Simulation summary

Task: estimate the HSE06 result for AcCuS<sub>2</sub> (space group Pnma, No. 62).
Answer: calculated band gap 1.50 eV

As measured, Ru2TiSi (Fm-3m) has a band gap of 0.24 eV (polycrystal).
Q: What does HSE06 give for Ru2TiSi (space group Fm-3m)?
A: The calculated band gap is 0.72 eV.

Task: estimate the r2SCAN result for Na2LuYS4 (space group R-3m).
Answer: calculated band gap 2.64 eV

Task: estimate the PBE result for Pd<sub>9</sub>In (space group Amm2, No. 38).
Answer: calculated band gap 0.00 eV

Task: estimate the r²SCAN+rVV10 result for HfSe2S (space group P21/m).
Answer: calculated band gap 0.59 eV

Q: What does r²SCAN+rVV10 give for Tl<sub>2</sub>Bi<sub>2</sub>CuO<sub>5</sub> (space group P4, No. 75)?
A: The calculated band gap is 1.06 eV.

Task: estimate the r²SCANh result for LuSBr (space group R-3m, No. 166).
Answer: calculated band gap 3.85 eV

In the lab, RuGe (P213) shows a band gap of 0.15 eV (B20 cubic, ceramic, electrical resistivity).
Q: What does r2SCAN give for B20 RuGe (space group P213)?
A: The calculated band gap is 0.18 eV.